Calculated properties

Crystal & Symmetry & System & observed & Functional & Result \\
\hline
orthorhombic Cd$_2$SbN$_3$ & Cmc2$_1$ & - & - & the study of doping limits (r2SCAN+rVV10, against HSE06's band edges) & p-type doping limit above the valence-band top 1.37 eV; n-type doping limit below the conduction-band bottom -1.94 eV \\
NaSiO(OH)3 & P63 & - & - & HSE06 & theoretical band gap 6.96 eV \\
monoclinic ordered Hf$_{2.5}$Zr$_{0.5}$S$_4$ & Pm & - & - & r2SCAN & energy of formation -1.75 eV per atom \\
tetragonal HfScN$_2$ & I4$_1$/amd & hydrogen interstitial & - & r2SCAN & binding energy of one added H atom -1.57 eV; volume that one added H atom takes up 3.2 Å³; change of the cell's net moment with one H atom added 0.00 μB \\
Ca2AsN3 & Cmc21 & - & - & r2SCAN & energy of formation -0.78 eV per atom \\
triclinic Pa$_2$GeO$_6$ & P$\bar{1}$ & temperature: 300 & - & Boltzmann equation in PET-MAD, on a structure that the potential relaxed and DFT didn't & share of the lattice thermal conductivity that is tunnelling between modes at 300 K by the Boltzmann equation in a learned potential 19.15 %; share of the heat-carrying phonons' scattering that is by four-phonon collisions at 300 K by the Boltzmann equation in a learned potential 8.9 %; free path beyond which half of the heat is carried at 300 K by the Boltzmann equation in a learned potential 11.4 nm; lattice thermal conductivity along a at 300 K by the Boltzmann equation in a learned potential 1.68 W/(m K); lattice thermal conductivity along b at 300 K by the Boltzmann equation in a learned potential 2.18 W/(m K); lattice thermal conductivity along c at 300 K by the Boltzmann equation in a learned potential 2.23 W/(m K) \\
hexagonal Nb$_3$K$_2$O$_6$ & P6$_3$/mcm & - & - & r2SCAN & shear modulus 72 GPa; Young's modulus 181 GPa \\
hexagonal Bi$_2$ZrSc & P$\bar{6}$m2 & (10$\bar{1}$2) surface plane & - & RPBE & adsorption energy of N by RPBE -2.24 eV \\
Zn3Ga2Ge3As8 & P-4 & - & - & r2SCAN+rVV10 & binding energy of a hydrogen-like donor 9.6 meV; orbital radius of a hydrogen-like donor 51.1 Å; static permittivity that screens a point charge 14.6 \\
hexagonal HfS$_2$ & P6$_3$mc & - & HfS2 (P-3m1): band gap 2.06 eV (20 K, transmittance and thermoreflectance) & G0W0 with spin-orbit coupling & theoretical band gap 2.43 eV \\
tetragonal Zn$_4$CuBa$_4$Cs$_2$Ge$_5$Si$_{24}$ & I$\bar{4}$ & (112) surface plane & - & r2SCAN & surface energy 0.89 J/m² \\
monoclinic Ta$_2$Hf$_3$Ca$_4$N$_{10}$ & C2/m & helium interstitial & - & r2SCAN & binding energy of one added He atom -0.43 eV; volume that one added He atom takes up 1.5 Å³; change of the cell's net moment with one He atom added 0.00 μB \\
Ba3HfO5 & P4/mmm & - & - & DD-RSH-CAM with spin-orbit coupling & theoretical band gap 5.19 eV \\
cubic TiBe$_4$PbO$_7$ & F$\bar{4}$3m & neutral vacant oxygen site & - & r2SCAN & change of the net moment by a vacancy 0.00 μB \\
Sr2CoMoO6 & I4/m & - & - & r2SCAN & theoretical least direct gap 0.99 eV \\
triclinic NaPO$_3$ & P$\bar{1}$ & - & - & HSE06 & theoretical band gap 7.20 eV \\